Computed values

olivine Co2SiO4 by r2SCAN+D4 → Co spin moment 2.56 μ_B; vs observed: ordered moment 3.37 μB (olivine, single crystal, for Co, 2.5 K, Co2 site (x,1/4,z), total moment, single-crystal neutron diffraction)
monoclinic Sb5O7I in P2_1/c, No. 14 by HSEsol → cell volume per atom 18.9 Å³ per atom; vs observed: volume 19.20 Å³/atom (diffraction)
vacancy-ordered double perovskite Rb2SnBr6 by DFT (LDA) → cell length a 10.328 angstrom; vs observed: a = 10.678 Å (powder X-ray diffraction)
orthorhombic LiEuPSe4 in Ama2, No. 40 by r2SCAN0 → cell length a 9.835 angstrom, b lattice parameter 9.949 angstrom, unit-cell parameter c 7.534 angstrom; vs observed: a = 10.559, b = 10.415, c = 6.492 Å (crystal structure refinement, on the paper's own axes)